| Compound | Symmetry | Case | Method | Remark | Result | experimental value |
|---|---|---|---|---|---|---|
| MnCl$_2$ | - | isolated sheet | rVV10 | not the ground state | ionization potential (IP) 6.4 eV | - |
| InGa$_2$AlP$_4$ | Pm | +1% biaxial strain in the (010) plane | GFN1-xTB (tight binding) | - | cell volume per atom 23 Å^3/atom | - |
| Sn$_5$C$_3$ | P-43m | - | PET-MAD-S 1.6 (machine-learned potential) | - | cell volume per atom 20 Å^3/atom | - |
| Zn$_2$HfGeO$_6$ | R3 | - | PBE | - | density 7.282 g/cm3; average nearest-neighbour interatomic distance 1.959 Å; a 5.201 Å; c-axis lattice parameter 13.95 Å; average distance from the Ge site to its 6 nearest neighbors 1.934 Å | - |
| Co$_3$NiSi$_4$ | R3 | at 6 GPa | PBE | - | average DOS within approximately ±0.2 eV of the Fermi level 0.381 states/eV per atom | - |
| Ba$_2$SrZr$_2$SnO$_9$ | P3m1 | +1% biaxial strain in the (0001) plane | PBE | - | strain perpendicular to the (0001) plane -0.691 % | - |
| Li$_6$O$_2$ClBr | P4/mmm | - | PBE | - | a 3.936 Å; c-axis lattice parameter 7.876 Å; density 2.572 g/cm3; average nearest-neighbour interatomic distance 2.120 Å; shortest Li–neighbor distance in the first coordination shell 1.931 Å; longest Li bond length in the first coordination shell 2.007 Å | - |
| Nb$_8$C$_5$ | R-3m | - | rev-vdW-DF2 | - | average DOS within approximately ±0.4 eV of the Fermi level 0.483 states/eV per atom | - |
| Al5Co2MnPtAu | Pm | - | PBEsol | - | density 8.938 g/cm3; average nearest-neighbour interatomic distance 2.504 Å; a 6.517 Å; b 2.823 Å; c-axis lattice parameter 7.110 Å; conventional unit-cell parameter β 96.38 degrees | - |
| FePt2Li | P4/mmm | - | MACE-MPA-0 (machine-learned potential) | not the ground state | polycrystalline shear modulus in the Voigt-Reuss-Hill approximation 62.50 GPa; aggregate Young's modulus Y (VRH) 165.9 GPa; elastic stiffness constant C$_{11}$ 240.3 GPa; elastic stiffness constant C$_{12}$ 111.8 GPa; elastic stiffness constant C$_{13}$ 141.9 GPa; elastic stiffness constant C$_{33}$ 176.0 GPa | - |
| GeSi$_2$ | C2/m | - | PBE | - | harmonic average of the effective mass of holes over crystal directions 0.188 m₀ | - |
| Mg$_2$CdZnO$_4$ | P4/mmm | - | r²SCAN | - | formation enthalpy -2.1 eV per atom | - |
| Pt10GaAlP2 | Pmmm | -1.5% uniaxial strain along [100] | SevenNet-0 (machine-learned potential) | - | strain energy 0.760 meV per atom; uniaxial stress (tension positive) -1.067 GPa | - |
| La$_2$Ni$_5$Cu$_5$ | Amm2 | -3% biaxial strain in the (001) plane | PBE | - | average DOS within approximately ±0.4 eV of the Fermi level 0.528 states/eV per atom; strain energy 16.52 meV per atom; mean in-plane normal stress in the tension-positive convention -5.897 GPa | - |
| TaNbN2 | Imm2 | - | PET-OMat-S (machine-learned potential) | - | total-energy difference E − E(ordered Pmm2) -1.405 meV per atom | - |
| AgIn | Pm | -1.6% biaxial strain in the (001) plane | r²SCAN | - | a 5.387 Å; b 4.621 Å; c-axis lattice parameter 8.541 Å; density 8.923 g/cm3; average nearest-neighbour interatomic distance 2.862 Å; shortest In–neighbor distance in the first coordination shell 2.846 Å | - |
| Te | Pm-3m | - | revPBE+D3(BJ) | - | cell volume per atom 30 Å^3/atom | Te (P3121): volume 33.94 Å³/atom (diffraction) |
| TmNiAs | F-43m | - | PET-OMat-S (machine-learned potential) | - | polycrystalline P-wave velocity 4.609 km s⁻¹; transverse wave speed c$_T$ in a polycrystalline solid 2.641 km s⁻¹; Θ$_D$ (elastic) 331.4 K | - |
| NbW3Te8 | P-6m2 | - | rev-vdW-DF2 | - | cell volume per atom 26 Å^3/atom | - |
| InGa3O6 | Cm | -1.6% biaxial strain in the (100) plane | HSE06@PBE | - | calculated VBM–CBM gap 3.2 eV | In0.5Ga1.5O3 (alloy, monoclinic beta-Ga2O3 type (dominant), C2/m): band gap 4.55 eV (film) |
| Pd$_3$In$_2$ | R-3m | - | PET-OMat-S (machine-learned potential) | - | formation enthalpy -0.4 eV per atom | - |
| PbSiCS | - | isolated sheet | PBEsol | - | a 3.556 Å; average nearest-neighbour interatomic distance 2.029 Å; vertical distance between the top and bottom atoms 3.953 Å | - |
| AuCa<sub>2</sub>N | Fm-3m, cubic | pressurized to 10 GPa | r²SCAN | - | harmonic average of the effective mass of holes over crystal directions 0.238 m₀ | - |
| BC8 Si | - | - | Tersoff (force field) | - | polycrystalline shear modulus in the Voigt-Reuss-Hill approximation 41.75 GPa; aggregate Young's modulus Y (VRH) 109.3 GPa; relative energy ΔE vs. the lonsdaleite-type polymorph 245.3 meV per atom; VRH Poisson's ratio 0.310; Vickers hardness predicted by an empirical model 6.304 GPa; polycrystalline P-wave velocity 7.715 km s⁻¹ | Si (Fd-3m): shear modulus 68.1 GPa (treated as isotropic solid), Young's modulus 170 GPa, Poisson's ratio 0.22 (298 K), microindentation hardness 11.27 GPa, longitudinal speed of sound 9050 m/s (average value) |
| Ga$_7$P$_6$As | Imm2 | +2% uniaxial strain along [100], other dimensions held | MACE-MPA-0 (machine-learned potential) | - | strain energy 3.620 meV per atom; uniaxial stress (tension positive) 2.683 GPa | - |
| FeNiS2 | Fd-3m | - | LDA | - | magnetic moment per atom 0.6 μB/atom | - |
| Ag$_2$SbPS$_4$ | C2/m | - | PBEsol | - | density 5.559 g/cm3; average nearest-neighbour interatomic distance 2.585 Å; a 12.34 Å; b 3.749 Å; c-axis lattice parameter 6.522 Å; conventional unit-cell parameter β 100.3 degrees | - |
| SnGe | P6$_3$mc | - | PBEsol | - | total energy with respect to the I-4m2 structure -57.36 meV per atom | - |
| BiSbTe$_3$ | - | isolated sheet, +0.8% biaxial strain in its plane | PBEsol | - | ionization potential (IP) 5.2 eV | - |
| Zr$_4$C$_3$N | R-3m | -2.25% biaxial strain in the (0001) plane | revTPSS | - | average DOS within approximately ±0.2 eV of the Fermi level 0.183 states/eV per atom | - |
| Ga3Al2Sb5 | R3m | - | LDA | - | cell volume per atom 28 Å^3/atom | - |
| cubic PbTiO3 | Pm-3m | at 5 GPa | LDA | - | calculated VBM–CBM gap 1.4 eV | - |